## Fe7Co4Ni3 in P4/mmm, under an applied pressure of 4 GPa
GGA-PBEsol results
lattice parameter a: 2.838 Å
unit-cell edge length c: 18.77 Å
density: 8.816 g/cm³
mean nearest-neighbor separation: 2.410 Å
shortest Fe nearest-neighbour distance: 2.405 Å
distance from iron to the furthest atom in its first coordination sphere: 2.838 Å

## BaAlBO3F2 in P-62c
GGA-PBEsol results
lattice parameter a: 4.873 Å
unit-cell edge length c: 9.275 Å
density: 4.546 g/cm³
mean nearest-neighbor separation: 1.732 Å
measured: a = 4.888, c = 9.403 Å (single crystal, 296 K, single-crystal X-ray diffraction)

## NaSrIn3P4 in P-43m
GGA-PBEsol results
lattice parameter a: 6.259 Å
density: 3.921 g/cm³
mean nearest-neighbor separation: 2.646 Å

## TaVO5 in I4mm
GGA-PBEsol results
lattice parameter a: 5.084 Å
unit-cell edge length c: 9.159 Å
density: 4.374 g/cm³
mean nearest-neighbor separation: 1.796 Å

## LaAgV2O6 in P4/mmm, under an applied pressure of 8 GPa
GGA-PBE results
lattice parameter a: 3.796 Å
unit-cell edge length c: 7.602 Å
density: 6.739 g/cm³
mean nearest-neighbor separation: 2.038 Å

## Ge2Si4C in Cm
DFT-LDA results
lattice parameter a: 12.13 Å
unit-cell parameter b: 3.631 Å
unit-cell edge length c: 10.91 Å
density: 3.743 g/cm³
mean nearest-neighbor separation: 2.110 Å
β (conventional cell): 95.45 deg

## V2O3 in R-3m, at 2 GPa
GGA-PBEsol results
lattice parameter a: 6.030 Å
unit-cell edge length c: 8.206 Å
density: 2.889 g/cm³
mean nearest-neighbor separation: 1.756 Å
shortest V nearest-neighbour distance: 1.756 Å
distance from vanadium to the furthest atom in its first coordination sphere: 1.756 Å
measured: V2O3 (R-3c) at ambient pressure: density = 4.87 g/cm³ (293 K)

## HfZr3C2N2 in Cm, biaxially strained by -4.5% in the (001) plane
DFT-LDA results
lattice parameter a: 10.24 Å
unit-cell parameter b: 3.087 Å
unit-cell edge length c: 5.755 Å
density: 9.363 g/cm³
mean nearest-neighbor separation: 2.199 Å
shortest C nearest-neighbour distance: 2.188 Å

## GeSi2O6 in C2, +1.5% [001] uniaxial strain
GGA-PBE results
lattice parameter a: 8.772 Å
unit-cell parameter b: 4.995 Å
unit-cell edge length c: 5.659 Å
density: 3.011 g/cm³
mean nearest-neighbor separation: 1.645 Å
shortest Ge nearest-neighbour distance: 1.753 Å

## Y2FeC4 in Ibam
GGA-PBE results
lattice parameter a: 7.463 Å
unit-cell parameter b: 9.664 Å
unit-cell edge length c: 5.032 Å

## SnCrMnO4 in P212121
PBE+U results
lattice parameter a: 5.419 Å
unit-cell parameter b: 6.266 Å
unit-cell edge length c: 11.21 Å

## La3SmFe4O12 in Pm
PBE+U results
lattice parameter a: 5.541 Å
unit-cell parameter b: 7.889 Å
unit-cell edge length c: 5.654 Å
β (conventional cell): 90.20 deg

## Fe2SeTe in Pmmn
GGA-PBEsol results
lattice parameter a: 3.879 Å
unit-cell parameter b: 4.932 Å
unit-cell edge length c: 6.672 Å
density: 8.282 g/cm³
mean nearest-neighbor separation: 2.478 Å
shortest Se nearest-neighbour distance: 2.442 Å

## Eu4Rh7As6 in Im-3m
PBE+U results
lattice parameter a: 8.592 Å

## CsRbFe4As4 in Cmmm, biaxially strained by -2.4% in the (100) plane
GGA-PBE results
lattice parameter a: 5.381 Å
unit-cell parameter b: 14.90 Å
unit-cell edge length c: 5.182 Å
density: 5.926 g/cm³
mean nearest-neighbor separation: 2.564 Å
shortest Cs nearest-neighbour distance: 3.482 Å

## Hf2ZrTiO8 in P-42m, biaxially strained by +2.4% in the (001) plane
r²SCAN results
lattice parameter a: 5.160 Å
unit-cell edge length c: 4.980 Å
density: 7.816 g/cm³
mean nearest-neighbor separation: 2.000 Å
shortest Zr nearest-neighbour distance: 2.081 Å
distance from zirconium to the furthest atom in its first coordination sphere: 2.408 Å

## Hf4WSi5 in R-3m, at 6 GPa
GGA-PBEsol results
lattice parameter a: 3.654 Å
unit-cell edge length c: 44.68 Å
density: 10.01 g/cm³
mean nearest-neighbor separation: 2.568 Å
shortest W nearest-neighbour distance: 2.468 Å
distance from tungsten to the furthest atom in its first coordination sphere: 2.468 Å

## cubic TiS2 in Fd-3m, at 6 GPa
GGA-PBE results
lattice parameter a: 9.494 Å
density: 3.477 g/cm³
mean nearest-neighbor separation: 2.400 Å
shortest S nearest-neighbour distance: 2.400 Å
distance from sulfur to the furthest atom in its first coordination sphere: 2.400 Å
relative volume change: -9.619 %
measured: TiS2 (C6, P-3m1) at ambient pressure: density = 3.27 g/cm³

## In3GaS6 in R3, +0.75% [11-20] uniaxial strain
GGA-PBE results
lattice parameter a: 6.546 Å
unit-cell edge length c: 17.58 Å
density: 4.606 g/cm³
mean nearest-neighbor separation: 2.525 Å
shortest Ga nearest-neighbour distance: 2.442 Å
distance from gallium to the furthest atom in its first coordination sphere: 2.600 Å

## Na2CdVF7 in Imma
PBE+U results
lattice parameter a: 7.704 Å
unit-cell parameter b: 10.93 Å
unit-cell edge length c: 7.828 Å

## Fe2Ga3Al3 in P2/m, biaxially strained by +0.5% in the (001) plane
GGA-PBE results
lattice parameter a: 6.307 Å
unit-cell parameter b: 6.513 Å
unit-cell edge length c: 6.264 Å
density: 5.186 g/cm³
mean nearest-neighbor separation: 2.384 Å
shortest Fe nearest-neighbour distance: 2.365 Å

## Sr2HfTiO6 in I4/m, biaxially strained by -3% in the (001) plane
GGA-PBEsol results
lattice parameter a: 5.432 Å
unit-cell edge length c: 8.208 Å
density: 6.822 g/cm³
mean nearest-neighbor separation: 2.070 Å
shortest O nearest-neighbour distance: 1.912 Å
distance from oxygen to the furthest atom in its first coordination sphere: 2.085 Å

## CrVO4-type PVO4, biaxially strained by -1.5% in the (001) plane
r²SCAN results
lattice parameter a: 5.146 Å
unit-cell parameter b: 7.673 Å
unit-cell edge length c: 6.427 Å
density: 3.819 g/cm³
mean nearest-neighbor separation: 1.595 Å
shortest O nearest-neighbour distance: 1.515 Å
measured: PVO4 (Cmcm): a = 5.232, b = 7.774, c = 6.285 Å (X-ray diffraction, on the paper's own axes)

## Sc2AlGaO6 in R3, -1.2% biaxial strain in the (0001) plane
GGA-PBEsol results
lattice parameter a: 5.056 Å
unit-cell edge length c: 13.62 Å
density: 4.671 g/cm³
mean nearest-neighbor separation: 1.926 Å
shortest Ga nearest-neighbour distance: 1.925 Å
distance from gallium to the furthest atom in its first coordination sphere: 2.084 Å